Calculated properties

HfTaCN (P4/mmm), on the lattice of TiTaCN; GGA-PBEsol; computed energy band gap: 0.00 eV
N2SiZn (R3m, no. 160), -4.5% (0001) biaxial strain; GW (G₀W₀@PBE); computed energy band gap: 1.88 eV
halite (ClNa); HSE06@PBE; computed energy band gap: 6.46 eV [experiment: band gap 8.5 eV (ClNa type)]
As2Fe (Pnnm, no. 58), uniaxial [100] strain of -1.5%; GW (G₀W₀@PBEsol); computed energy band gap: 0.49 eV [experiment: unstrained As2Fe (marcasite/loellingite type, Pnnm): band gap 0.22 eV (thermal gap, from slope Eg/2kT, intrinsic above 170 K, resistivity vs temperature)]
zircon-type LuO4P (I41/amd, no. 141); GGA-PBE; computed energy band gap: 5.76 eV [experiment: band gap 8.27 eV (approximate)]
CMoSiW (Pmm2, no. 25); revTPSS; computed energy band gap: 0.00 eV
BaTe (Fm-3m, no. 225), with the lattice vectors of PbTe; GGA-PBE; computed energy band gap: 1.09 eV
cubic perovskite CsF3Hg (Pm-3m, no. 221); GW (G₀W₀@PBE); computed energy band gap: 2.53 eV
rock salt OSr (Fm-3m, no. 225), at a pressure of 12 GPa; DFT-LDA; computed energy band gap: 2.97 eV [experiment: OSr (Fm-3m) at ambient pressure: band gap 5.7 eV]
AuLaSn (P63mc, no. 186), with the lattice vectors of LaAuGe; vdW-DF-C09; computed energy band gap: 0.00 eV
ordered Mg0.5Zn0.5O (P-4m2, no. 115); HSE06@PBE; computed energy band gap: 3.74 eV [experiment: Mg0.5Zn0.5O (alloy): band gap 4.5 eV (film)]
cubic CsGeBr3 (Pm-3m); LDA (VWN); computed energy band gap: 0.36 eV
BrKO3 (R3m, no. 160), at a pressure of 4.5 GPa; r²SCAN; computed energy band gap: 3.53 eV
Li2N2Zr (P-3m1, no. 164), +1.6% (0001) biaxial strain; GGA-PBEsol; computed energy band gap: 1.81 eV
H2Hg (P42/mnm, no. 136); r²SCAN; computed energy band gap: 2.70 eV
perovskite F3KMg; GW (G₀W₀@PBE); computed energy band gap: 11.37 eV